BEEF-vdW predicts that YNbGe (I4/mmm) has a formation enthalpy of -0.62 eV atom⁻¹.

LDA predicts that RbHf2Cl6 (P-31m) has an average volume per atom of 26.7 A^3/atom.

PBEsol+DMFT gives LiIrNiGa (F-43m) (same cell size and shape as MgIrNiGa) a largest screened d-shell local moment in the paramagnetic phase of 0.126 μ_B, a max. d-shell μ_inst of 1.003 μ_B and a mass enhancement m*/m of 1.377.

HSE06 gives Ba2BiTaO6 (C2/m) a calculated smallest direct gap of 3.523 eV. In the lab, Ba2BiTaO6 (R-3) shows a band gap of 3.2 eV (film, 40 nm, optical absorption).

HSE06 predicts that CTe2 (P42/mnm) has a calculated VBM–CBM gap of 1.13 eV.

EAM (force field) predicts that AuPd4 (I4/mmm) (remark: without LO-TO splitting) has a top zone-centre optical mode of 197 cm⁻¹.

BLYP gives La2MnZnAs2O2 (P-4m2) a magnetic moment of 0.00 Bohr magnetons per atom.

PBEsol gives tetragonal SrSnO3 (under 6 GPa) a strong-absorption onset (α = 10 μm⁻¹) of 3.825 eV, a reflectance (589 nm) of 13.48 %, a refractive index at 589 nm of 2.160, an extinction coefficient k at 589 nm of 0.000, a refractive index at 193 nm of 2.646 and an extinction coefficient k at 193 nm of 0.584.